Computed values

compound, space group, case, functional, volume per atom [Å³ per atom], experimental value
Pt2CuIn, P4/mmm, -, MACE-MPA-0 (machine-learned potential), 15.9, -
ordered Ge0.5Si0.5O2, Cmmm, -, PET-OMat-S (machine-learned potential), 8.9, -
InAlGaSb3, Cm, -, LDA, 29.9, -
Ga2AlN3, P3m1, -, PET-OMAD-S+D3(BJ) (machine-learned potential), 10.9, -
anatase-type ZrO2, I41/amd, +0.5% uniaxial strain along [001], PBE, 14.7, unstrained ZrO2 (P21/c): volume = 11.74 Å³/atom (diffraction)
HfGeSi2O8, P2/m, -, MACE-MPA-0+D3(BJ) (machine-learned potential), 9.3, -
Si6CGe5, P3m1, +0.8% biaxial strain in the (0001) plane, PBE, 20.4, -
ordered GaP0.25As0.75, I-42m, -1.5% biaxial strain in the (001) plane, PET-OMat-S (machine-learned potential), 22.6, -